{"compound": "tetragonal Au1 Pd1 Ti2 Zr2", "space_group": "I-4m2", "method": "r²SCAN+SOC", "mean atomic volume [Å3/atom]": 18.6}
{"compound": "monoclinic Rb1 Sc5 Se6 Te2", "space_group": "Cm", "method": "r2SCAN", "mean atomic volume [Å3/atom]": 27.8}
{"compound": "Ba4Cu2Au", "space_group": "C2/m", "method": "PBEsol", "mean atomic volume [Å3/atom]": 36.5}
{"compound": "ZrIn2Ga", "space_group": "I4/mmm", "method": "PBEsol", "mean atomic volume [Å3/atom]": 20.1}
{"compound": "orthorhombic Co2 Cu2 Fe2 Ge3 Sn1", "space_group": "Pmm2", "method": "PET-OMat-S (machine-learned potential)", "mean atomic volume [Å3/atom]": 13.7}
{"compound": "orthorhombic Cs1 K1 Mg1 S4 Sn1", "space_group": "I222", "method": "GAM", "mean atomic volume [Å3/atom]": 29.5}
{"compound": "InBi", "space_group": "F-43m", "method": "r2SCAN", "mean atomic volume [Å3/atom]": 38.6, "measured": "InBi (P4/nmm): volume = 29.88 Å³/atom (diffraction)"}
{"compound": "monoclinic Au1 Pd2 Pt1", "space_group": "C2/m", "method": "PBEsol", "remark": "doubtful: it relaxed to a cell whose proportions differ from the given one's by over 8%", "mean atomic volume [Å3/atom]": 15.2}
{"compound": "monoclinic Bi2 Ce1 Li3", "space_group": "C2/m", "method": "MACE-MPA-0 (machine-learned potential)", "mean atomic volume [Å3/atom]": 23.9, "measured": "Bi2 Ce1 Li3 (P-3m1): volume = 23.63 Å³/atom (200 K, diffraction)"}
{"compound": "tetragonal Au4 Cu4 Sn1", "space_group": "I4/m", "method": "PBEsol", "mean atomic volume [Å3/atom]": 15.4}
{"compound": "monoclinic Al1 B1 Bi2 Ga4 N4", "space_group": "Cm", "method": "PBEsol", "mean atomic volume [Å3/atom]": 16.1}
{"compound": "Co2Pd2Ni5", "space_group": "C2/m", "method": "PET-OMat-S (machine-learned potential)", "mean atomic volume [Å3/atom]": 11.9}